Within PBEsol, TaW2Cu intermetallic [Fm-3m, no. 225] is found to have a V/N of 15.3 Å³ per atom.
Within MACE-MPA-0 (machine-learned potential), TiGe [P63/mmc] is found to have a V/N of 21.7 Å³ per atom.
Cl [Cmce, no. 64] was studied in PET-OMAD-S+D3(BJ) (machine-learned potential) (remark: doubtful: it relaxed to a cell whose proportions differ from the given one's by over 8%), where its V/N equals 23.8 Å³ per atom. Measurements on it find a volume of 28.35 Å³/atom (100 K, diffraction).
Within r2SCAN, CdCu4O5 [I4/mmm] is found to have a V/N of 10.2 Å³ per atom.
Within HSE06, CsHP [C2/m, no. 12] is found to have a V/N of 28.3 Å³ per atom.
ZrV2CrC4 (zirconium vanadium chromium carbide) [R3m, no. 160] was studied in r2SCAN, where its V/N equals 9.9 Å³ per atom.
IrCu11 [C2/m] was studied in r2SCAN+rVV10, where its V/N equals 11.6 Å³ per atom.
Within r2SCAN, In3S4 (indium sulfide) [Fd-3m, no. 227] is found to have a V/N of 24.1 Å³ per atom. Experiment gives it a volume of 22.02 Å³/atom (diffraction).
HfRu3C (hafnium ruthenium carbide) [Pm-3m, no. 221] was studied in OFR2, where its V/N equals 13.3 Å³ per atom.
Within r2SCAN, InTlF6 [P-3] (remark: doubtful: it relaxed to a cell whose proportions differ from the given one's by over 8%) is found to have a V/N of 15.0 Å³ per atom.
Within r2SCAN+D3(BJ), oxammite (C2H10N2O5) (+2.4% isotropic strain within the (100) plane) is found to have a V/N of 8.1 Å³ per atom. Measurements on unstrained C2H10N2O5 (P21212) find a volume of 8.27 Å³/atom (diffraction).
Within HSE06+D3(BJ), CS2 [Pa-3, no. 205] (under 1.5 GPa) is found to have a V/N of 22.8 Å³ per atom.
Within PET-MAD-S 1.6 (machine-learned potential), Al4As4BP [Imm2, no. 44] is found to have a V/N of 20.5 Å³ per atom.
Within PBEsol, Nb5Ni2 [I4/mmm] is found to have a V/N of 15.6 Å³ per atom.
gamma-O5Ti3 (-2.4% axial strain in the [100] direction) was studied in PBEsol, where its V/N equals 10.4 Å³ per atom. In the lab, unstrained O5Ti3 (C2/c) shows a volume of 10.68 Å³/atom (300 K, diffraction).
F6InSb [R-3, no. 148] was studied in r2SCAN, where its V/N equals 15.8 Å³ per atom.
ordered Zn4Al0.5Ga0.5 [C2/m, no. 12] was studied in r2SCAN, where its V/N equals 14.8 Å³ per atom.
Within r2SCAN, Au3TaTe4 (gold tantalum telluride) [P-42m, no. 111] is found to have a V/N of 28.9 Å³ per atom.
Within r2SCAN, Nb3Cu [Pm-3n] is found to have a V/N of 16.6 Å³ per atom.
Within r2SCAN-L, L12 FePd3 (under 5 GPa) is found to have a V/N of 14.2 Å³ per atom.
Nb2WTiO8 [Cmmm] was studied in WC, where its V/N equals 11.3 Å³ per atom.
Within PBEsol, B2 Mo0.5W0.5 [Pm-3m, no. 221] is found to have a V/N of 15.5 Å³ per atom.
Ti3Pd5 intermetallic [P4/mmm, no. 123] (-1.2% axial strain in the [100] direction) was studied in SOGGA, where its V/N equals 14.9 Å³ per atom.
Ga2Te2ClBr [P1] (P1 order) was studied in rVV10, where its V/N equals 32.2 Å³ per atom.
C6H11AuCl2S3 [P212121, no. 19] was studied in rVV10, where its V/N equals 12.2 Å³ per atom. When C6H11AuCl2S3 (P212121) is measured, the volume is 12.50 Å³/atom (173 K, diffraction).
PuSe2 (plutonium selenide) [P4/nmm, no. 129] (+1.5% isotropic strain within the (001) plane) was studied in r2SCAN, where its V/N equals 24.2 Å³ per atom.
Within PET-OMat-S (machine-learned potential), Sc4S3 (scandium sulfide) [Cmmm, no. 65] is found to have a V/N of 19.3 Å³ per atom.
Within HSE06, Zr2Pt2GaBi intermetallic [I-42d, no. 122] is found to have a V/N of 21.1 Å³ per atom.
Mg2Sc2Ta intermetallic [I4/mmm, no. 139] was studied in r2SCAN, where its V/N equals 21.9 Å³ per atom.
Mn2Cu9Sb (manganese copper antimonide) [P4/mmm, no. 123] (under 4.5 GPa) was studied in r2SCAN, where its V/N equals 12.8 Å³ per atom.
Within MACE-MPA-0 (machine-learned potential), V3IrN (vanadium iridium nitride) [Pm-3m, no. 221] is found to have a V/N of 12.1 Å³ per atom.
LaGa2 [P6/mmm] (+2% uniaxial strain along [1-100]) was studied in r2SCAN, where its V/N equals 24.2 Å³ per atom. When unstrained LaGa2 (P6/mmm) is measured, the volume is 23.79 Å³/atom (diffraction).